Calculated properties

monoclinic In2GaAs3 [C2/m, #12], biaxial ε∥ = -2%, (001) plane; DFT-PBEsol; volume 21.2 Å³/atom
monoclinic ordered Mg0.125Hg0.875O [Cm, #8]; PBE0@PBE; calculated band gap 1.53 eV
half-Heusler YNiSb; PET-MAD-S 1.6 (machine-learned potential); volume 21.1 Å³/atom; vs experiment: volume 20.96 Å³/atom (diffraction)
trigonal ordered Ba0.5Ca0.5AgAs [P-3m1, #164]; hybrid DFT (HSE06); lattice constant a 4.558 Å; lattice constant c 8.334 Å; density 6.014 g/cm³; mean distance to the nearest neighbour 2.861 Å; shortest distance from As to its first shell of neighbours 2.637 Å; longest distance from As to its first shell of neighbours 2.637 Å
cubic Ta2MoOs [Fm-3m, #225]; DFT-PBEsol; elastic constant C44 121.8 GPa; Poisson's ratio (Hill average) 0.285; longitudinal speed of sound in a polycrystal 5.327 km/s; transverse speed of sound in a polycrystal 2.919 km/s; elastic Debye temperature 384.8 K
Tl2RhF6 [Fm-3m]; DFT (r2SCAN); volume 16.9 Å³/atom
cubic barium aluminum niobate [Fm-3m, #225]; hybrid DFT (HSE06); volume 12.5 Å³/atom
monoclinic Ca2N2S [C2/c, #15]; DFT (r2SCAN); density of states within about 0.4 eV of the Fermi level 0.508 states/eV per atom